Computed values

* KAsO3 [#2]: r2SCAN cell volume per atom 17.6 Å3/atom [experiment: KAsO3 (P21/c): volume = 17.18 Å³/atom (100 K, diffraction)]